Computed values

PET-OMAD-S (machine-learned potential) gives GeSi (P-3m1, #164) ((0001) plane strained biaxially by +3%) (remark: without LO-TO splitting) a highest Γ-point phonon frequency of 444 cm-1. Experimentally, Si0.5Ge0.5 (diamond-type random alloy, Fd-3m) has a highest zone-centre phonon of 490 cm⁻¹ (film, 300 K, Raman scattering). PBE predicts that CdO6Sn2Zn (R3, #146) (remark: without LO-TO splitting) has a highest Γ-point phonon frequency of 561 cm-1.